Simulation summary

Formula	Symmetry	Case	Functional	Remark	Result	expt.
orthorhombic CdHgZnTe₃	Imm2	(010) facet, 9.2 Å thick	DFT (LDA)	-	ionization energy 5.36 eV	-
orthorhombic AlRhTa₂O₈	Imm2	-	DFT-PBEsol	-	transverse speed of sound in a polycrystal 3.614 km/s; elastic Debye temperature 546.0 K	-
trigonal PbBr₂ (lead bromide)	P3m1	2D sheet, 4-layer stack	r²SCAN+rVV10	doubtful	ionization energy 7.03 eV	-
orthorhombic ordered Hf₀.₇₅Zr₀.₂₅O₂	Pmm2	vanadium incorporated on the Hf sublattice (site 2 of 2), 1 of 6 replaced	DFT-PBE	-	lattice constant a 3.539 Å; lattice constant b 7.245 Å; lattice constant c 5.265 Å; mean distance from the doped site to its 4 nearest neighbours 1.852 Å; change in volume per atom -0.495 %	-
tetragonal Ba₂CaPbTi₄O₁₂	I4mm	-	RPBE	doubtful	hole mass (harmonic mean over directions) 1.658 m_e	-
trigonal In₆PAs₅	P3m1	C incorporated on the As sublattice (site 2 of 5), 1 of 20 replaced	DFT-PBEsol	-	substitution energy 3.27 eV	-
rhombohedral ordered In₀.₅Ga₀.₅As₀.₅Sb₀.₅	R3m	(112̄0) facet, 8.8 Å thick	DFT-PBE	-	calculated smallest direct gap 0.721 eV	-
hafnon (hafnium silicate)	-	(110) facet, 11.6 Å thick	DFT-PBEsol	-	electron affinity 3.35 eV	-
monoclinic FeCo₂NiB₂	Cm	Ru incorporated on the Fe sublattice, 1 of 6 replaced	DFT-PBEsol	-	density of states within about 0.4 eV of the Fermi level 1.021 states/eV per atom; spin polarisation near the Fermi level -40.26 %; net spin moment of the cell 20.25 μB; largest spin moment on one atom 1.920 μB	-
orthorhombic Ta₂HfSi₆	C222	(001) facet, 13.3 Å thick	DFT-PBEsol	-	work function 4.23 eV	-
tetragonal YCd₄SbS₂O₂	P4/mmm	-	DFT-PBE	-	formation energy -0.79 eV per atom	-
tetragonal Ni₃S₄ (trinickel tetrasulfide)	I4₁/amd	neutral Ni monovacancy (4-fold site), Ni-rich case, periodic cell with 28 atoms	r²SCAN+rVV10	-	formation energy 1.53 eV	-
monoclinic SnGe₂N₄	P2₁/m	-	SCAN	-	electron effective mass 0.20 electron masses	-
beta-germanium nitride	P6₃/m	-	DFT (LDA)	doubtful: it includes the strain energy of another functional's geometry	formation energy -0.46 eV per atom	Ge3N4 (phase not stated): formation enthalpy -63 kJ/mol
monoclinic ordered Hf₀.₅Zr₀.₅SnS₄	Pm	2D sheet, 2-layer stack	optB88-vdW	-	electron affinity 5.60 eV	-
Fe3O4	F-43m	Al substituting for Fe (site 1 of 3), 1 in 12	DFT-PBEsol	-	lattice constant a 8.308 Å; mean distance from the doped site to its 6 nearest neighbours 1.923 Å; change in volume per atom -0.459 %	-
γ-HMnO₂	P2₁/c	neutral O monovacancy (3-fold site), 32 atoms per supercell	DFT-r2SCAN	-	net spin moment of the cell 0.000 μB; largest spin moment on one atom 3.782 μB	-
orthorhombic ordered Mg₀.₅Hg₀.₅Se₀.₂₅Te₀.₇₅	Pmm2	-	DFT-PBE	-	lattice constant a 4.596 Å; lattice constant b 9.202 Å; lattice constant c 6.387 Å	-
trigonal ZrTaN₂	P3̄m1	(101̄0) facet, 7.8 Å thick	optB88-vdW	doubtful: it includes the strain energy of another functional's geometry	surface energy 1.94 J/m²	-
trigonal Al₂NP	P3m1	(112̄0) facet, 3.5 Å thick	PET-OMAD-S+D3(BJ) (machine-learned potential)	-	surface energy 0.82 J/m²	-
NiAs-type barium oxide	P6₃/mmc	neutral O monovacancy, 36 atoms per supercell	DFT-PBE	-	calculated widest gap near the Fermi level 2.207 eV; calculated gap between filled and empty levels 0.372 eV	undoped BaO (Fm-3m): band gap 4.2 eV (single crystal)
AgCl (silver chloride)	-	(001)-oriented film, ~11 Å thick, outermost Ag replaced by Na	DFT-PBEsol	-	electron affinity 2.93 eV	-
triclinic NbMoWS₆	P1	-	PBE+D3(BJ)	-	mean distance from Mo to its 6 nearest neighbours 2.408 Å	-
cubic Rb₂LiInCl₆	Fm3̄m	-	DFT-PBEsol	-	mean electronic relative permittivity 3.076; long-wavelength refractive index (mean over directions) 1.754; birefringence (extraordinary less ordinary index) 0.000	-
orthorhombic MgSO₄ (magnesium sulfate)	Pnma	N incorporated on the O sublattice (site 2 of 3), N doping level: 6.25%	PBE0@PBE	-	calculated widest gap near the Fermi level 4.345 eV; calculated gap between filled and empty levels 3.542 eV; net spin moment of the cell 1 μB; largest spin moment on one atom 0.269 μB	-
antiferrodistortive strontium titanate	-	Zr incorporated on the Ti sublattice, 1 of 8 replaced	DFT-PBEsol	-	substitution energy -0.33 eV	-
MoVS2Se2	P3m1	neutral Se vacancy (next to 3 V), 24-atom cell, from the pure elements	DFT (LDA)	doubtful: it includes the strain energy of another functional's geometry	formation energy 1.68 eV	-
MgCdZn4O6	P3m1	neutral Mg-on-Zn antisite (site 4 of 4), 36-atom cell	HSE06@PBE	-	calculated widest gap near the Fermi level 1.821 eV; calculated gap between filled and empty levels 1.821 eV	-
TaNbN2	P-6m2	neutral N vacancy, 36-atom cell	DFT (LDA)	-	density of states within about 0.4 eV of the Fermi level 0.202 states/eV per atom	-
orthorhombic ordered Na₂MgSe₁.₅S₀.₅	Fmm2	-	DFT-PBEsol	-	static dielectric constant 7.1	-
tetragonal LaIrSi₃	I4mm	-	PET-MAD-S 1.6 (machine-learned potential)	-	volume 18.1 Å³ per atom	volume 18.04 Å³/atom (diffraction)
diamond cubic Si	Fd-3m	(001) surface, 8.2 Å film, hydrogen-capped	vdW-DF-cx	-	calculated band gap 1.48 eV	bulk Si (Fd-3m): band gap 1.1 eV (bulk)